CuCr2Se2SCl [P3m1]
functional: r2SCAN
remark: the magnetic order is undecided
maximum atomic magnetic moment μ_max: 3.06 μB
volume magnetization μ0M: 0.51 T
modulus of the electron spin polarization P(EF): 86 %
energy advantage of parallel spin alignment over the best alternative arrangement: 1 meV per magnetic atom

Rb2NaAlP2 [Ibam]
functional: r2SCAN
volume per atom: 27 Å3/atom

NaTiF4 [Fdd2]
functional: r2SCAN+U
maximum atomic magnetic moment μ_max: 0.70 μB
volume magnetization μ0M: 0.15 T
energy advantage of parallel spin alignment over the best alternative arrangement: 3 meV per magnetic atom

NiCoSe2 [P-4m2], double counting: fixed, kelvin: 600
functional: PBEsol+DMFT at 600 K with a fixed double counting, paramagnetic
DMFT bandgap Eg in the PM phase: 0.0 eV
DMFT quasiparticle mass enhancement m*/mb: 2.4
Sommerfeld parameter γ per f.u. in dynamical mean-field theory (DMFT): 27.7 mJ/(mol K²)
max. long-lived local moment mz (DMFT, PM phase): 1.3 μB
max. local √⟨m_z²⟩ (DMFT): 1.88 μB

Ba4Fe3ZrO12 [Im-3]
functional: PBE
ρ: 6.21 g cm⁻³
formation energy with respect to competing phases: 79 meV per atom
cohesive energy Ec: 5.56 eV atom⁻¹

LiSrSeF [P4/nmm]
functional: HSE06
calculated electronic band gap: 4.1 eV

Sc2UO6 [P42/mnm]
functional: PBE
volume per atom: 13 Å3/atom

YTa2 [Fd-3m]
functional: PBE
volume per atom: 22 Å3/atom

WMnFe2 [F-43m]
functional: PBE
maximum atomic magnetic moment μ_max: 2.52 μB
volume magnetization μ0M: 1.18 T
modulus of the electron spin polarization P(EF): 18 %
energy advantage of parallel spin alignment over the best alternative arrangement: 85 meV per magnetic atom

TaI3Br [C2/m]
functional: r2SCAN+rVV10
volume per atom: 34 Å3/atom

TaWC2 [P63/mmc]
functional: r2SCAN+rVV10
ρ: 14.77 g cm⁻³
formation energy with respect to competing phases: 231 meV per atom
cohesive energy Ec: 8.27 eV atom⁻¹
Fermi-level density of states: 0.32 per eV per atom

Ta3O7F [Cmmm]
functional: r2SCAN
modulus of rigidity: 128 GPa
Young's modulus: 330 GPa

LiFeSi2O6 [P21]
functional: r2SCAN+U
volume per atom: 18 Å3/atom
experimental value: LiFeSi2O6 (C2/c): volume 10.40 Å³/atom (diffraction)

Ni2SiAs [P21/m]
functional: r2SCAN
dissimilarity of the filled nickel d states to those of copper: 0.40 eV

Na2Ag3O4 [C2/m]
functional: r2SCAN
calculated electronic band gap: 0.0 eV

Cs2TlBi [Fm-3m]
functional: r2SCAN+rVV10
ΔHf: -0.2 eV atom⁻¹

CsAlAs2S5 [C2]
functional: r2SCAN+rVV10
volume per atom: 28 Å3/atom

HB3O5 [P21]
functional: QSGW
calculated electronic band gap: 12.3 eV

BaLaCrO4 [I4mm]
functional: r2SCAN+U
ρ: 6.59 g cm⁻³
formation energy with respect to competing phases: 6 meV per atom

LiSbS2 [Cc]
functional: r2SCAN+rVV10
ρ: 3.79 g cm⁻³
formation energy with respect to competing phases: 29 meV per atom
cohesive energy Ec: 3.41 eV atom⁻¹

Cs4CuO4 [C2/m]
functional: r2SCAN+rVV10
remark: the magnetic order is undecided
net magnetic moment μ: 0.1 μB/atom

ThAuSi [P-6m2]
functional: PBEsol with the coupling to phonons
Sommerfeld constant γ: 16.75 mJ/(mol K²)

ZrTiAgZn [F-43m]
functional: r2SCAN
maximum atomic magnetic moment μ_max: 1.21 μB
volume magnetization μ0M: 0.00 T
modulus of the electron spin polarization P(EF): 0.0 %
energy advantage of parallel spin alignment over the best alternative arrangement: -19 meV per magnetic atom

LaMg2ZnN3 [P63/mmc]
functional: r2SCAN
calculated electronic band gap: 1.1 eV